Crystal & Symmetry & System & Method & Remark & Result & experimental value \\
\hline
Bi2Eu3 & P-3m1, No. 164 & - & DFT-HSE06 & - & volume 39.4 Å³/atom & - \\
V2PdO6 & C2/m, No. 12 & - & DFT-PBEsol & - & calculated band-gap energy 1.36 eV & - \\
Mg4TeS3 & Cm, No. 8 & - & PET-MAD-S 1.6 (machine-learned potential) & - & aggregate shear-wave velocity VS 2.598 km/s; θD from the mean sound velocity 296.6 K & - \\
BaCu2B2 & I4/mmm & - & MS2 & doubtful: it includes the strain energy of another functional's geometry & E_form 0.33 eV per atom & - \\
rutile germanium dioxide & P42/mnm, No. 136 & shear strain of +4.5% between the [001] and [100] directions & DFT-r2SCAN & - & mean NN distance 1.859 Å; min. Ge–1NN distance 1.859 Å; maximum first-shell bond length around germanium 1.909 Å & - \\
SrAgZnGa & R3m & - & DFT-PBEsol & - & K0 47 GPa & - \\
thorium nitride fluoride & R-3m, No. 166 & (0001) in-plane biaxial strain of +2.25% & SevenNet-0 (machine-learned potential) & - & strain energy per atom 11.75 meV/atom; mean biaxial stress (tension positive) 5.093 GPa & - \\
TlMgO6I & P312, No. 149 & P = 4 GPa & DFT-r2SCAN & - & lowest q = 0 optical phonon frequency ν_opt (minus sign if imaginary) 95.08 cm^-1 & - \\
ScSeCl & P63mc, No. 186 & - & r2SCAN+D3(BJ)-ATM & - & calculated band-gap energy 2.38 eV & - \\
CdMg2Se2Te & Cmc21, No. 36 & - & DFT-r2SCAN & - & unit cell dimension a 13.13 Å; b lattice parameter 7.532 Å; cell parameter along the c axis 7.092 Å; ρ_calc 4.228 g/cm^3; mean NN distance 2.629 Å & - \\
MgAl2SeS3 & Cm & - & DFT-PBEsol & - & average electron effective mass 0.35 m_e & - \\
Ca4AuCu & I422 & +2% biaxial strain in the (001) plane & DFT-r2SCAN & - & volume 29.7 Å³/atom & - \\
Hg2CdSe2Te & Cmc21, No. 36 & - & PET-OMAD-S+D3(BJ) (machine-learned potential) & without LO-TO splitting & highest-frequency Γ mode without LO–TO splitting 195 cm^-1 & - \\
AuPrSi & P63mc, No. 186 & - & PET-OMat-S (machine-learned potential) & doubtful; without LO-TO splitting & highest-frequency Γ mode without LO–TO splitting 289 cm^-1 & - \\
TiW2NbC2 & Pm & on the lattice of TiTa2NbC2 & DFT-r2SCAN & - & dimensionless electron–phonon coupling λel-ph 0.350; electron mean free path at 300 K 6.940 nm & - \\
IrV2C & R-3m, No. 166 & - & mBEEF & doubtful: it includes the strain energy of another functional's geometry & E_form -0.55 eV per atom & - \\
BiNaK2 & F-43m, No. 216 & - & DFT-r2SCAN & - & volume 34.9 Å³/atom & - \\
Be3CdSeTe3 & R3m & - & SevenNet-l3i5 (machine-learned potential) & - & K0 44 GPa & - \\
2H-copper aluminum oxide & P63/mmc, No. 194 & (11-20) in-plane biaxial strain of -1% & DFT-r2SCAN & - & volume 9.8 Å³/atom & unstrained CuAlO2 (P63/mmc): volume = 9.99 Å³/atom (diffraction) \\
Zn3Ni3Si & R-3m, No. 166 & - & r2SCAN+rVV10 & - & E_form -0.24 eV per atom & - \\
Au2Nb3 & I4/mmm, No. 139 & (001) in-plane biaxial strain of +1.2% & MACE-MPA-0 (machine-learned potential) & - & strain energy per atom 4.280 meV/atom; mean biaxial stress (tension positive) 3.171 GPa & - \\
AlTi2N & P63/mmc, No. 194 & (0001) in-plane biaxial strain of -0.5% & CHGNet 0.3.0 (machine-learned potential) & - & volume 13.2 Å³/atom & - \\
MgSnCl6 & R-3 & - & PET-MAD-S 1.6 (machine-learned potential) & - & volume 23.6 Å³/atom & - \\
AlSc3N4 & I4/mmm, No. 139 & - & DFT-r2SCAN & - & calculated band-gap energy 0.77 eV & - \\
copper(I) tetracyanoborate & P-43m, No. 215 & (111) in-plane biaxial strain of -1.2% & N12 & - & lowest q = 0 optical phonon frequency ν_opt (minus sign if imaginary) 91.18 cm^-1; average high-frequency dielectric constant 2.967; static refractive index n(0) averaged over directions 1.722; linear birefringence (e-ray index minus o-ray index) 0.016 & - \\
Zr2SnN & R3m & - & HSE12s & - & calculated band-gap energy 0.00 eV & - \\
Cu2NiFe & I-4m2, No. 119 & - & DFT-r2SCAN & - & density of electronic states g(E) within roughly 0.2 eV on either side of the Fermi level 0.639 states/eV per atom; Fermi-surface average of vF 3.280 10⁵ m/s; spin polarization near EF -56.36 %; largest local spin magnetic moment μ_spin 3.209 μ_B & - \\
Cd2HgSeTe2 & Imm2 & - & DFT-r2SCAN & - & volume 33.2 Å³/atom & - \\
HfCu2As2 & P-3m1, No. 164 & - & MACE-MPA-0 (machine-learned potential) & - & G_Hill 29.68 GPa; Young's modulus E in the Hill approximation 81.40 GPa; c11 170.0 GPa; c12 80.46 GPa; c13 70.10 GPa; c33 167.5 GPa & - \\
PtAu & P-6m2, No. 187 & - & DFT-HSE06 & - & density of electronic states g(E) within roughly 0.2 eV on either side of the Fermi level 0.545 states/eV per atom; Fermi-surface average of vF 6.472 10⁵ m/s & - \\
barium zirconate & I4/mcm, No. 140 & shear strain of +3% between the [110] and [001] directions & rigid-ion Morse (force field) & doubtful & strain energy per atom 3.441 meV/atom; shear stress 2.490 GPa & - \\
AlLi2H5 & P4/mmm, No. 123 & - & r2SCANh & - & volume 9.9 Å³/atom & - \\